First-principles data

crystal & symmetry & system & experiment & theory & remark & result \\
\hline
InGa$_3$P$_2$As$_2$ & Amm2, No. 38 & neutral Ga vacancy (V$_{Ga}$) (site 1 of 2), 32 atoms per supercell & - & DFT (r2SCAN) & - & theoretical widest gap near the Fermi level 1.008 eV; theoretical gap between filled and empty levels 0.000 eV \\
Sc$_7$CoCl$_{12}$ & R$\bar{3}$, No. 148 & Ti-on-Sc substitution (Ti$_{Sc}$) (next to 5 Cl and 1 Co), 1 of 14 replaced & - & DFT (r2SCAN) & - & theoretical widest gap near the Fermi level 0.215 eV; theoretical gap between filled and empty levels 0.215 eV \\
beta-PbO2 & P42/mnm & S substituting for O, 1 in 16 & undoped PbO2 (β, P42/mnm): optical gap 1.7 eV & hybrid DFT (HSE06) & - & theoretical widest gap near the Fermi level 0.354 eV; theoretical gap between filled and empty levels 0.354 eV \\
CdHg$_5$Se$_2$Te$_4$ & Cm, No. 8 & neutral Hg antisite on the Se site (Hg$_{Se}$) (next to 4 Hg), 36 atoms per supercell & - & M06-SX & - & theoretical widest gap near the Fermi level 0.476 eV \\
MgMnVP$_2$O$_8$F$_2$ & P$\bar{1}$, No. 2 & neutral O vacancy (Vac$_{O}$) (site 3 of 4), 30 atoms per supercell & - & vdW-DF-cx & doubtful & theoretical widest gap near the Fermi level 0.552 eV \\
WMnSr$_2$O$_6$ & P2$_1$/c, No. 14 & - & ordered moment 4.54 μB (for Mn, 2.4 K, neutron powder diffraction) & HSE12 & not the ground state & theoretical widest gap near the Fermi level 2.898 eV; theoretical gap between filled and empty levels 2.898 eV; largest spin moment on one atom 4.410 μB \\
Ga3AlN4 & Pmm2 & neutral Ga-on-Al antisite, 32-atom cell & Al0.25Ga0.75N (alloy, amorphous): optical gap 4.1 eV (film, from transmission cutoff near 300 nm, UV-visible transmission) & DFT (PBEsol) & - & theoretical widest gap near the Fermi level 2.122 eV; theoretical gap between filled and empty levels 2.122 eV \\
RhSbS3 & - & Ir substituting for Rh in a sheet, 1 in 8 & - & hybrid DFT (HSE06) & - & theoretical widest gap near the Fermi level 1.079 eV; theoretical gap between filled and empty levels 1.079 eV \\